DFT results

| compound | space group | theory | remark | result | experiment |
|---|---|---|---|---|---|
| V<sub>3</sub>O<sub>5</sub> (trivanadium pentoxide) | P-1, No. 2 | r2SCAN+U | - | largest atomic moment 1.53 μB; magnetisation 0.71 T; lead of parallel spins over the best other order 8 meV per magnetic atom | V3O5 (P2/c): ordered moment 1.05 μB (for V, 1.5 K, neutron powder diffraction) |
| Pt3Be2Te2 | R-3m | rev-vdW-DF2 | - | density 11.84 g/cm³; energy above competing phases 150 meV/atom; states at Fermi level 0.48 per eV per atom | - |
| Cs2PdSb2 | Cmcm | DFT-PBE | - | calculated band gap 0.9 eV | - |
| Na<sub>4</sub>LiAu<sub>3</sub>O<sub>4</sub> | Cm, No. 8 | r2SCANh | - | volume 16 Å³/atom | - |
| Sr<sub>4</sub>Co<sub>4</sub>O<sub>9</sub> | P2/m, No. 10 | r2SCAN+U | - | calculated band gap 1.2 eV | - |
| Cs<sub>3</sub>NiO<sub>2</sub>(O<sub>2</sub>)<sub>2</sub> | C2/m, No. 12 | r2SCAN+U | the magnetic order is undecided | net moment 0.3 μB/atom | - |
| Zr<sub>4</sub>CSb<sub>2</sub> | I4/mmm, No. 139 | DFT-r2SCAN | - | calculated band gap 0.0 eV | - |
| GdHg3 | Pm-3m | DFT-r2SCAN | - | shear modulus 21 GPa; Young's modulus 56 GPa | - |